We ran r2SCAN on MoMnP in Pnma and found that its density ρ is 7.87 g/cm3, its ΔE vs. competing phases is 16 meV per atom, its E_coh is 4.58 eV atom⁻¹ and its DOS(EF) is 0.55 per eV per atom.
We ran PBE on CaFeO2Cl in C2/m and found that its maximum magnetic moment on an individual atom is 3.40 μ_B, its Js is 0.00 T and its energy of the lowest non-ferromagnetic order relative to the ferromagnetic state is -264 meV per magnetic atom.
We ran r2SCAN on La5Pb3Sb in P63/mcm and found that its E_form is -0.92 eV atom⁻¹.
When Gd2Mn2I in P63/mmc is calculated with r²SCAN+rVV10, the E_form is -0.47 eV atom⁻¹.
When PaPtSn in F-43m is calculated with r2SCAN, the incompressibility is 112 GPa.
We ran PBE on tin(II) sulfide in I41md and found that its density ρ is 4.86 g/cm3, its ΔE vs. competing phases is 193 meV per atom, its E_coh is 3.38 eV atom⁻¹ and its DOS(EF) is 0.12 per eV per atom. Measurements on SnS (Pnma) find a cohesive energy of 682 kJ/mol (heats of formation). Measurements on SnS (herzenbergite, Pnma) find a density of 5.22 g/cm³.
We ran r²SCAN+rVV10 on silicon diphosphide in P-42m and found that its average volume per atom is 18.2 Å^3/atom. In the lab, SiP2 (Pa-3) shows a volume of 15.36 Å³/atom (diffraction).
When Mg2Ti3N5 in I41/a is calculated with r2SCAN, the average volume per atom is 9.6 Å^3/atom.
When CsAgCl2 in P4/mbm is calculated with r²SCAN+rVV10, the calculated band gap is 2.40 eV. In the lab, CsAgCl2 (Cmcm) shows a band gap of 4.17 eV (powder, UV-vis absorption).
When B2 FeCo in Pm-3m is calculated with phonons alone in PBEsol, with the spins held in order, at 300 K, the resistivity due to electron-phonon scattering at room temperature is 2.44 micro-ohm cm and the mean free path of conduction electrons at room temperature limited by lattice vibrations alone is 59.9 nm. When FeCo (phase not stated) is measured, the resistivity is 7 μΩ cm (298 K).
We ran r2SCAN on Ni8Pd4Te5 in I4/m and found that its average volume per atom is 15.6 Å^3/atom.
When Si2H5Cl in Cmc21 is calculated with r²SCAN+D4, the density ρ is 1.20 g/cm3 and the ΔE vs. competing phases is 35 meV per atom.
When LiBSe2 in I-42d is calculated with PBE, the density ρ is 4.05 g/cm3, the ΔE vs. competing phases is -3 meV per atom and the E_coh is 3.84 eV atom⁻¹.
When Rb2ZnGeSe4 in I-42m is calculated with r²SCAN+rVV10, the average volume per atom is 27.5 Å^3/atom.
When MnCrTe2I in Pnma is calculated with r²SCAN+rVV10, the E_form is -0.50 eV atom⁻¹.
When PrCr2Si2C in P4/mmm is calculated with PBE (remark: 4f levels left out), the calculated band gap is 0.00 eV.